First-principles data

| crystal | space group | system | theory | remark | result | measured |
|---|---|---|---|---|---|---|
| Cs$_2$CaZnAs$_2$ | P-4m2 | - | PET-OMat-S (machine-learned potential) | - | maximum zone-centre vibrational frequency of the computational cell 233.8 cm^-1 | - |
| ZnInF5 | C2/c | - | LDA | - | direction-averaged hole mass m$_h$ (harmonic mean) 1.893 mₑ | - |
| K$_2$NaSb | F-43m | - | mBEEF | - | calculated energy gap 1.46 eV | - |
| Sr$_2$In$_2$O$_5$ | P4/mmm | - | r2SCAN | - | V/N 15.2 Å^3/atom | Sr2In2O5 (Ima2): volume = 15.46 Å³/atom (diffraction) |
| LaIrGe | P-6m2 | - | r2SCAN | - | calculated energy gap 0.00 eV | LaIrGe (tI12 (LaPtSi), I41md): band gap = 0 eV (a metal, no gap) |
| Sc$_4$In$_2$AlN$_7$ | R3m | - | r2SCAN | without LO-TO splitting | highest Γ-point phonon frequency 684 cm^-1 | - |
| PbGe8Si3 | P3m1 | +2.25% shear strain between [1-100] and [11-20] | PBEsol | - | total energy per atom referenced to zero strain 1.125 meV atom⁻¹; τ 0.717 GPa | - |
| magnesium carbodiimide | P6$_3$/mmc | under uniaxial strain of -1.2% in the [1-100] direction | PBEsol | - | calculated smallest direct gap 3.870 eV | - |
| hafnium titanate | I4$_1$md | under uniaxial strain of +3.6% in the [001] direction | PBEsol | without LO-TO splitting | highest Γ-point phonon frequency 795 cm^-1 | - |
| rock-salt ZnO | Fm-3m | -1% uniaxial strain along [001] | PBEsol | - | V/N 9.7 Å^3/atom | unstrained ZnO (P63mc): volume = 11.80 Å³/atom (diffraction) |
| SiSSe | C2/m | - | HSE06+BSE | - | exciton binding energy (lowest direct state) 0.848 eV; index of refraction n at a wavelength of 589 nm accounting for electron-hole attraction 2.360 | - |
| AgPtSb | F-43m | - | mBEEF | - | density of states N(E) averaged over approximately E$_F$ ± 0.2 eV 0.457 states/eV per atom; average Fermi velocity 8.839 10⁵ m/s | - |
| InGa$_2$AlSb$_4$ | P-42m | biaxially strained by -1% in the (001) plane | optB88-vdW | - | total energy per atom referenced to zero strain 1.263 meV atom⁻¹; ⟨σ$_∥$⟩ (tension positive) -0.643 GPa | - |
| Hf$_3$C$_2$P | P-3m1 | - | r2SCAN | - | softest optical mode frequency at q = 0 (negative if unstable) 101.0 cm^-1 | - |
| ZrVSe4 | C2/m | - | r²SCAN+rVV10 | - | V/N 23.1 Å^3/atom | - |
| AlAu | Cm | - | r²SCAN+SOC | - | density of states N(E) averaged over approximately E$_F$ ± 0.2 eV 0.260 states/eV per atom | - |